Computed values

CrCs4P4Si (P2/m, no. 10); r2SCAN+rVV10; magnetic moment 0.00 μB/atom
Ag2Au4S3 (P-3m1, no. 164); a learned potential; E(lowest other structure from search) − E(this crystal) after MLIP-only relaxation of both -43 meV per atom
Ba2CaO6W (I4/m, no. 87); DFT-HSE06; V/N 14.8 Å^3/atom; vs measured: volume 14.76 Å³/atom (diffraction)
FeHMnO4 (Pc, no. 7); r2SCAN+rVV10; V/N 8.5 Å^3/atom
BeNi (P2_13, no. 198); DFT-r2SCAN; V/N 9.0 Å^3/atom
CaLiP (Pnma, no. 62); DFT-HSE06; calculated minimum vertical gap between the valence and conduction bands 2.03 eV
MnNO2Ta (Cc, no. 9); DFT-r2SCAN; crystallographic density D_x 8.13 g/cc; energy above the convex hull of competing phases 57 meV per atom; atomization energy per atom 6.38 eV per atom
B2O3 (P2, no. 3); DFT-r2SCAN; magnetic moment 0.00 μB/atom
Bi2CNb2 (R-3m, no. 166); r2SCAN+rVV10; ΔE_f -0.34 eV per atom
MnScO3 (P63cm); DFT-r2SCAN; ΔE_f -2.99 eV per atom
cubic F6K2Si; PBE0; calculated band gap 10.38 eV; vs measured: optical gap 9.6 eV (powder, 7.3 K, exciton peak in synchrotron VUV luminescence excitation spectrum)
NO (P2_1/m, no. 11); r2SCAN+D4; magnetic moment 0.00 μB/atom
FH2InO2 (Cc, no. 9); r2SCAN+rVV10; ΔE_f -1.70 eV per atom
K2AgAuS2 (Pmma); DFT-r2SCAN; crystallographic density D_x 4.57 g/cc; energy above the convex hull of competing phases 9 meV per atom; atomization energy per atom 3.15 eV per atom
OTeTh (P4/nmm, no. 129); DFT-r2SCAN; ΔE_f -2.90 eV per atom
CrO4Ti (Cmmm, no. 65); DFT-r2SCAN; highest magnetic moment on any atom 1.84 μB; magnetisation μ_0M 0.39 T; absolute DOS spin polarization at E_F 100 %; energy of the lowest non-ferromagnetic order relative to the ferromagnetic state 24 meV per magnetic atom